First-principles data

We ran DFT-PBEsol on Zr2NiPb (space group P21/m) (on the lattice of Zr2NiGe) and found that its DOS near E$_F$ (about ±0.2 eV) is 0.974 states/eV per atom. When Al$_4$As$_2$PSb (space group Pmm2, #25) is calculated with PET-OMAD-S (machine-learned potential), the average volume per atom is 24 Å^3/atom. We ran DFT (r2SCAN) on RaCd2As2 (space group P-3m1) (remark: without LO-TO splitting) and found that its highest-frequency Γ mode without LO–TO splitting is 163 cm-1. We ran PET-MAD-S 1.6 (machine-learned potential) on Mg4Te3Se (space group Pm-3m) (remark: doubtful: the cell and its end members may not have kept one structure) and found that its energy relative to the composition-weighted average of MgSe and MgTe in their Fm$\bar{3}$m forms is 42.03 meV per atom. When Al$_2$CaO$_8$Si$_2$ (space group P$\bar{3}$, #147) is calculated with SCAN+rVV10, the average volume per atom is 13 Å^3/atom. In experiments on Al2CaO8Si2 (P-1), the volume is 12.85 Å³/atom (diffraction). We ran DFT (r2SCAN) on AgGaGeSe4 (space group I-4) (+2.4% uniaxial strain along [100]) and found that its static dielectric constant is 10. We ran HSEsol on ordered GeAs$_{0.25}$P$_{0.75}$ (space group I4mm, #107) (3 GPa) and found that its computed bandgap energy is 0.0 eV. We ran DFT-PBEsol on TiNbZn2 (space group P4/mmm) (+1% uniaxial strain along [100]) and found that its average volume per atom is 15 Å^3/atom.